According to DFT (r2SCAN), CrFeCo4Al2 (R-3m, #166) has a bulk modulus B of 206 GPa.

According to rMS-RPBEl, CuAu-ordered copper indium sulfide (P-4m2, #115) has a mean atomic volume of 21.7 Å^3/atom. In experiments on CuInS2 (I-42d), the volume is 21.20 Å³/atom (diffraction).

According to hybrid DFT (HSE06), YGaPbSi (P4/mmm) has a ΔHf of -0.36 eV/atom.

According to AM05, BaMn2As2O (P4/mmm) (spins 120° spiral) has a net magnetic moment μ of 0.00 μB per atom.

At the DFT (LDA) level, Mn4GaC2As (P-6m2, #187) (under 3 GPa) shows a theoretical bandgap energy of 0.00 eV.

According to PET-OMAD-S (machine-learned potential), AlYZn2 (Fm-3m, #225) has a bulk modulus B of 75 GPa.

At the BEEF-vdW level, TlSe-type indium monotelluride (biaxially strained by -2.4% in the (100) plane) shows a mean atomic volume of 34.3 Å^3/atom. As measured, unstrained InTe (Fm-3m) has a volume of 29.22 Å³/atom (diffraction).

At the DFT (PBEsol) level, Ca2TiO4 (P4122) (+0.5% uniaxial strain along [001]) shows a reciprocal of the direction-averaged inverse hole effective mass of 1.979 mₑ, a strain energy Es of -0.020 meV/atom and a σ (uniaxial, tension positive) of 0.202 GPa.

According to MACE-MPA-0 (machine-learned potential), Hf2V2SiGe (Cmmm, #65) has a Γ-point frequency of the computational cell's topmost phonon branch of 348.2 cm-1 and a relative energy E_rel (reference: Cmcm ordering) of -2.286 meV/atom.

At the DFT (r2SCAN) level, In5Ga2As2Sb5 (R3m, #160) shows a mean atomic volume of 31.5 Å^3/atom.

At the r2SCAN+D3(BJ) level, V2TiWS8 (Pmm2, #25) shows a net magnetic moment μ of 0.15 μB per atom.

At the AM05 level, In3Ga2As3Sb2 (Imm2, #44) (remark: doubtful: it includes the strain energy of another functional's geometry) shows a ΔHf of -0.17 eV/atom.